Calculated properties

PBE+D3(BJ) run on alpha-calcium (110), 9.8 Å slab finished: density of electronic states g(E) within roughly 0.2 eV on either side of the Fermi level = 1.369 states/eV per atom
HSE run on CuAuO₄F₂ [C2], sheet, thickness of 2 layers finished: calculated minimum vertical band gap = 2.047 eV
DFT-LDA run on L12 Zn₃Ti (111) [Pm-3m], 6.7 Å slab (remark: doubtful: it includes the strain energy of another functional's geometry) finished: surface energy per unit area = 1.81 J m-2
PBE+D3(BJ) run on BiAgAsCl [R3m], sheet, thickness of 2 layers finished: cleavage energy E_cl = 1.06 J m-2
HSE run on cesium hexachlorogermanate (111) [Fm-3m], 17.7 Å slab finished: E_vac − E_VBM = 7.54 eV
GGA-PBEsol run on Hf₃Ge₂ [P4/mbm], Al_Ge defect, 1/12 substitution finished: density of electronic states g(E) within roughly 0.4 eV on either side of the Fermi level = 0.651 states/eV per atom
GGA-PBE run on ordered Al₀.₅Ga₀.₅N [P3m1], V_Ga⁰ defect, supercell size: 36 atoms (remark: doubtful: the moment doesn't fit the electron count, so bands are partly filled on this k-mesh) finished: total spin magnetic moment of the cell = 2.162 μ_B, largest atomic spin magnetic moment = 0.416 μ_B
r²SCAN run on SnGe3Si8 [C2] finished: mean Ge–neighbor distance (4 nearest neighbors) = 2.407 Å, mean Sn–neighbor distance (4 nearest neighbors) = 2.541 Å
PBE+D3(BJ) run on PdTa2S4Se2 [Cm] finished: V/N = 19.6 Å3/atom
GGA-PBE run on TiKS₂ [R-3m] finished: length of lattice vector a = 3.657 Å, lattice parameter c = 21.85 Å, density = 2.974 g/cm³, average nearest-neighbour interatomic distance = 2.664 Å, smallest interatomic separation = 2.520 Å
revPBE+D3(BJ) run on SnAlMg₆ [P-6m2] (remark: doubtful) finished: mixing enthalpy with respect to P63/mmc Mg₃Sn and P63/mmc Mg₃Al = 2.843 meV per atom
GGA-PBEsol run on ordered Hf₀.₅Zr₀.₅O₂ (100) [Pmmn], 7.1 Å slab finished: calculated minimum vertical band gap = 3.597 eV
PBE+D3(BJ) run on vulcanite (copper monotelluride) finished: V/N = 21.2 Å3/atom [measured: volume = 22.45 Å³/atom (diffraction)]
GGA-PBE run on BaCd2Sb2 [P-3m1], neutral Ba vacancy, 30-atom cell finished: density of electronic states g(E) within roughly 0.4 eV on either side of the Fermi level = 0.286 states/eV per atom
GGA-PBE run on TaW2CN2 [Amm2] (remark: without LO-TO splitting) finished: highest phonon wavenumber at q = 0 (without LO–TO splitting) = 640 cm^-1
HSE06@PBE run on α-quartz germanium dioxide [P3₁21] finished: calculated widest DOS gap near the Fermi level E_F = 4.864 eV, calculated HOMO-LUMO gap = 4.864 eV [measured: band gap = 6.6 eV (hexagonal, quartz type)]
DFT-LDA run on FeSe [P4/nmm], sheet, 1 layer (remark: doubtful) finished: density of electronic states g(E) within roughly 0.2 eV on either side of the Fermi level = 0.715 states/eV per atom
PET-MAD-S 1.6 (machine-learned potential) run on AlGaPSb (11-20) [R3m], 4.1 Å slab finished: surface energy per unit area = 0.64 J m-2
GGA-PBEsol run on PtNiCuAl2 [P3m1], (11-20) surface, 8.1 Å film finished: workfunction = 4.75 eV
GGA-PBEsol run on RuCoZnGe [F-43m] finished: mean magnitude of the group velocity on the Fermi surface = 5.419 10⁵ m/s, G_VRH = 84.50 GPa, Hill-averaged Young's modulus = 224.5 GPa, c11 = 322.9 GPa, c12 = 165.6 GPa, c44 = 88.65 GPa
GGA-PBEsol run on NiCo₃Si₄ [R3], Cu_Ni defect, 1/4 substitution finished: energy of substitution = 1.48 eV
GGA-PBE run on diamond cubic silicon (001) [Fd-3m], 21.7 Å layer with hydrogen surface passivation (remark: doubtful: it includes the strain energy of another functional's geometry) finished: E_surf with the bulk solid and H₂ molecules as reference states = 0.419 J m-2
r2SCAN+D4 run on AlSe [C2/m] finished: m_e* = 0.45 m0
GGA-PBE run on gold(III) oxide (010) [Fdd2], 9.6 Å slab (remark: doubtful: it includes the strain energy of another functional's geometry) finished: surface energy per unit area = 1.32 J m-2